With DFT (PBEsol), we obtain for GdPt3Ge [P4mm] a transverse speed of sound in a polycrystal of 1.939 km/s and an elastic Debye temperature of 244.9 K. In the lab, unstrained SnTe (NaCl type, Fm-3m) shows a band gap of 0.18 eV (at L). With hybrid DFT (HSE06), we obtain for SnTe [Pnma] (under +1.8% shear between [010] and [001]) a computed smallest direct gap of 0.988 eV. With DFT (r2SCAN), we obtain for Pd2AgCu2In [P-6m2] (under 16 GPa) a lattice constant a of 4.251 Å, a lattice constant c of 5.321 Å, a density of 11.22 g/cm³, a mean distance to the nearest neighbour of 2.522 Å, a shortest distance from In to its first shell of neighbours of 2.454 Å and a longest distance from In to its first shell of neighbours of 2.792 Å. With DFT (PBEsol), we obtain for Ba2ScBiN6 [P4/mmm] a density of states within about 0.2 eV of the Fermi level of 1.033 states/eV per atom. Calculations on PdCo7Ge4 [P-3m1] with hybrid DFT (HSE06) (remark: doubtful: it includes the strain energy of another functional's geometry) yield a formation energy of 0.24 eV per atom. With DD-RSH-CAM, we obtain for MgMoN2 [P63/mmc] a computed band gap of 1.26 eV. With DFT (PBEsol), we obtain for La2Ir4GeSi3 [P-4m2] (remark: doubtful) a density of states within about 0.2 eV of the Fermi level of 0.573 states/eV per atom. With AM05, we obtain for Hf2AlN [R3m] (on the lattice of Hf2InN) a density of states within about 0.2 eV of the Fermi level of 0.377 states/eV per atom and a mean Fermi velocity of 4.785 10⁵ m/s. As measured, HgI (Hg2Cl2 type, I4/mmm) at ambient pressure has a = 4.924, c = 11.633 Å. As measured, HgI (tetragonal, I4/mmm) at ambient pressure has a density of 7.7 g/cm³ (298 K). With r²SCAN+D3(BJ), we obtain for moschelite (HgI) (under 0.5 GPa) a lattice constant a of 4.868 Å, a lattice constant c of 11.76 Å, a density of 7.806 g/cm³, a mean distance to the nearest neighbour of 2.699 Å and a shortest distance from Hg to another atom of 2.624 Å. Calculations on Ti5Ag3 [P4/mmm] with hybrid DFT (HSE06) yield a computed band gap of 0.00 eV. With DFT (PBEsol), we obtain for Au4Ge [P4/nbm] a reflectance at 589 nm of 70.69 %, a refractive index at 589 nm of 2.421, an extinction coefficient at 589 nm of 4.619 and an extinction coefficient at 193 nm of 1.815. In the lab, CaMgC2O6 (R-3) shows a volume of 10.67 Å³/atom (297 K, diffraction). With rev-vdW-DF2, we obtain for dolomite CaMgC2O6 [R-3] a volume of 10.9 Å³ per atom. Calculations on MoVTe4 [P-3m1] (under biaxial strain of +1% in the (0001) plane) with PBEsol+DMFT yield a largest lasting moment of a d shell in the paramagnet of 0.814 μB, a largest instantaneous moment of a d shell of 2.022 μB and a mass enhancement of the quasiparticles of 1.782. Calculations on KCaClBr2 [Cmcm] with HSE06+BSE yield a binding energy of the lowest direct exciton of 0.922 eV, an energy of the lowest bright exciton of 5.178 eV and a refractive index at 589 nm with excitons of 1.888. With hybrid DFT (HSE06), we obtain for TaCo6Si5 [Cmmm] (under 6 GPa) a volume of 10.7 Å³ per atom. Calculations on Ti2RuSi2 [P4/mbm] with PET-OMAD-S (machine-learned potential) yield an elastic constant C44 of 114.6 GPa, a Poisson's ratio (Hill average) of 0.266, a longitudinal speed of sound in a polycrystal of 7.000 km/s, a transverse speed of sound in a polycrystal of 3.953 km/s and an elastic Debye temperature of 540.5 K.